compound	symmetry	system	method	remark	volume [Å³/atom]	measured
AlGaInN₃	#8	+2.4% uniaxial strain along [100]	GGA-PBE	-	13	-
Ni₄SiGe₃	#6	+1% uniaxial strain along [010]	r2SCAN meta-GGA	-	13	-
hexagonal WSi2	P6222	-	GGA-PBE	-	14	WSi2 (I4/mmm): volume = 13.48 Å³/atom (diffraction)
Ge₂Bi₂Te₅	#8	+2% biaxial strain in the (010) plane	GGA-PBEsol	-	33	-
Cd₃ZnS₄	#215	-	Stillinger-Weber (force field)	-	24	-
Lu₂BiLaO₆	#156	at 2.5 GPa	CHGNet 0.3.0 (machine-learned potential)	-	14	-
AuSbS₂	#99	+2.4% uniaxial strain along [110]	PBE+D3(BJ)	-	22	-
RuZrBa₂O₆	#225	-	MACE-MPA-0 (machine-learned potential)	-	14	-
SnZr2SiO8	P-42m	at 7.5 GPa	GGA-PBEsol	-	10	-
Cu2Sb-type Mn₂Sb	-	+1.5% uniaxial strain along [001]	PET-OMat-S (machine-learned potential)	-	17	unstrained Mn2Sb (P4/nmm): volume = 18.17 Å³/atom (diffraction)
Pb₂ScSbO₆	#225	-	GGA-PBEsol	-	13	-
Cr3Ga	Pm-3n	-	GGA-PBEsol	-	12	volume = 12.58 Å³/atom (diffraction)
Ni₂RuPtSi₄	#6	-	PET-OMat-S (machine-learned potential)	-	13	-
Re₂MoO₉	#123	-	MACE-MPA-0 (machine-learned potential)	-	14	-
LiCoF4	P21/c	-2% uniaxial strain along [100]	GGA-PBE	not the ground state	11	unstrained LiCoF4 (P21/c): volume = 10.65 Å³/atom (diffraction)
ZrGe₂SiO₈	#44	at 4 GPa	PET-OMat-S (machine-learned potential)	-	10	-
Li₃As	#194	-	GGA-PBEsol	-	16	volume = 16.27 Å³/atom (diffraction)
Mo₇WN₈	#10	+2% uniaxial strain along [100]	GGA-PBE	-	10	-
AlAgPdTi	#216	-	GGA-PBE	-	16	-
B20 RuSi	-	-	r2SCAN meta-GGA	-	13	-
Ti₂VHfO₈	#89	-	GGA-PBEsol	-	10	-
Ti₂CN	#123	+2% biaxial strain in the (001) plane	GFN1-xTB (tight binding)	-	10	-
GaAlN2	P3m1	-	GGA-PBE	-	11	-
In2Ga3Al3N8	Pm	-	rSCAN	-	12	-